First-principles data

InAl2N3 (space group P3m1, no. 156), neutral interstitial oxygen (O_i), vs. pure elements, 36 atoms/cell by DFT (PBE) (remark: doubtful: it includes the strain energy of another functional's geometry) => ΔEf 0.70 eV
gallium mononitride (GaN), thin (10-10)-oriented layer, approximately 8 Å thick, with Al on the outermost Ga sites by DFT-LDA => conduction band minimum below the vacuum level 3.88 eV
ordered Si0.5Ge0.25Sn0.25 (space group P-4m2, no. 115), lead-on-tin substitution (Pb_Sn), +2.4% equibiaxial strain parallel to (001), Pb doping level 25% by HSE06 hybrid DFT => calculated widest gap in the density of states around EF 0.567 eV, calculated E_LUMO − E_HOMO 0.567 eV
CdHgZnSe3 (space group P3m1, no. 156), (11-20) slab, t_film = 10.5 Å by PET-MAD-S 1.6 (machine-learned potential) => surface energy per unit area 0.29 J/m2
MoGeSi (space group I4mm, no. 107) by DFT (PBE) => bulk modulus B0 180 GPa
PtAu (space group R-3m), neutral Au-on-Pt antisite, 32-atom cell, Au-rich by PET-OMat-S (machine-learned potential) => ΔEf 0.04 eV
NbCoPb (space group F-43m, no. 216), (110) slab, t_film = 10.6 Å by DFT-LDA => ionization energy 4.54 eV
GeSiN2O (space group Cc, no. 9), neutral silicon-on-germanium antisite defect (Si_Ge), simulation box of 30 atoms by HSE06@PBE => calculated widest gap in the density of states around EF 5.638 eV, calculated E_LUMO − E_HOMO 5.638 eV
SbAsO5 (space group C2/c, no. 15) by SevenNet-l3i5 (machine-learned potential) => Debye temperature (elastic) 392.8 K
ordered GeS0.2Te0.8 (space group Cm, no. 8) by DFT (PBEsol) => calculated lowest direct band-gap energy E_dir 0.329 eV
Hf3Ru3BiAs2 (space group P3, no. 143) by DFT-LDA => formation energy from the elements -0.56 eV per atom
hafnium(IV) silicate (HfSiO4) (space group F-43m, no. 216) by vdW-DF-cx (remark: doubtful: it includes the strain energy of another functional's geometry) => formation energy from the elements -2.98 eV per atom [measured: HfSiO4 (I41/amd): formation enthalpy = -2050 kJ/mol (powder, 298 K, drop solution calorimetry)]
Mg3ZnO4 (space group P4/mmm) by CHGNet 0.3.0 (machine-learned potential) => atomic volume 9.8 Å^3/atom
Sc4AlGaN6 (space group C2/m, no. 12), (010) slab, t_film = 9.2 Å by vdW-DF-cx => conduction band minimum below the vacuum level 2.08 eV
Sr2ZrRuO6 (space group I4/m, no. 87), fluorine-on-oxygen substitution (F_O) (4-fold site), doped with 16.7% fluorine by HSE06 hybrid DFT => net spin magnetization integrated over the cell 1 μ_B, highest spin moment of any atom 0.824 μ_B
Sr6AlGaN6 (space group P-6) by PBE+D3(BJ) => atomic volume 19.0 Å^3/atom